Computed values

molybdenum mononitride (Pnma), -2.4% uniaxial strain parallel to [001] | MGGAC | mean density of states in a window of roughly ±0.2 eV centred on E_F 0.372 states/eV per atom
PtPd5Co6Fe4 (P-1) | SevenNet-l3i5 (machine-learned potential) | G_VRH 51.06 GPa | aggregate Young's modulus Y (VRH) 137.8 GPa | ν_H 0.349 | speed of sound (longitudinal, polycrystalline) 4.627 km/s | isotropic aggregate V_S 2.226 km/s | Debye temperature Θ_D from the average sound velocity 315.8 K
Li6AsSb (P-6m2) | LDA | lowest zone-centre optic mode frequency (negative when imaginary) 68.80 cm^-1 | one-third of the trace of the high-frequency dielectric tensor 7.851 | n_avg (long-wavelength limit, mean over directions) 2.802
ZnFe8Nb3 (P3m1) | PET-OMat-S (machine-learned potential) (remark: not the ground state) | bulk modulus B_0 140 GPa
NiPd2CoSi4 (Pm) | LDA | atomic volume 12.9 Å3/atom
Mg6Cr (Fm-3m) | PET-OMat-S (machine-learned potential) (remark: not the ground state; without LO-TO splitting) | highest-frequency Γ mode without LO–TO splitting 317 cm^-1
C10HgMn2O10 (P-1), +3% biaxial strain in the (010) plane | rVV10 | atomic volume 15.8 Å3/atom [experimental value: unstrained C10HgMn2O10 (P-1): volume 16.19 Å³/atom (diffraction)]
Bi3Pd8Sr4Sb (Fmm2), (010) plane strained biaxially by -3% | HSE06 | mean density of states in a window of roughly ±0.4 eV centred on E_F 0.339 states/eV per atom | ΔE vs. the undeformed cell 14.57 meV per atom | ⟨σ_∥⟩ (tension positive) -3.119 GPa
WVO5 (C2/c) | TASK | mean density of states in a window of roughly ±0.4 eV centred on E_F 0.393 states/eV per atom
carbon dioxide (P6222) | PBEsol | atomic volume 8.1 Å3/atom [experimental value: CO2 (Pa-3): volume 14.82 Å³/atom (150 K, diffraction)]
Al3N2As (Cmc21), (001) plane strained biaxially by +2.25% | PBEsol | calculated smallest direct gap 1.877 eV
TiHfSiGe (P21/m) | r2SCAN | lattice constant a 5.179 angstrom | b-axis length 3.694 angstrom | unit cell dimension c 7.338 angstrom | ρ_calc 8.257 g cm⁻³ | average nearest-neighbor distance 2.565 angstrom | β angle of the conventional unit cell 110.4 degrees
ordered ZrS1.5Se0.5 (Pm) | HSE06+D3(BJ) | calculated band-gap energy 1.43 eV
Cd3Hg2SSe4 (R3m), +2% uniaxial strain along [0001] | MS-PBEl | ΔE vs. the undeformed cell 1.979 meV per atom | uniaxial stress (tension positive) 1.209 GPa
orthorhombic silicon diselenide, (001) biaxial strain, ε_∥ = +3%, ε_⊥ = 0 | r2SCAN+D3(BJ) | ΔE vs. the undeformed cell 3.039 meV per atom | ⟨σ_∥⟩ (tension positive) 0.563 GPa
Mo3S3Se2Te (P3m1) | r2SCAN+D3(BJ) | formation energy per atom -0.81 eV/atom